Task: estimate the G₀W₀@r²SCAN, plus r²SCAN's shift by spin-orbit coupling result for CdCl<sub>2</sub> [R-3m, rhombohedral] (geometry optimized at the r²SCAN+rVV10 level).
Answer: computed direct gap E<sub>g</sub>^dir 6.11 eV
Experimentally, it has a band gap of 6.4 eV (single crystal, near-normal-incidence reflectance).

Task: estimate the B3LYP result for halite (NaCl).
Answer: computed direct gap E<sub>g</sub>^dir 6.67 eV
Experimentally, it has a band gap of 9.0 eV.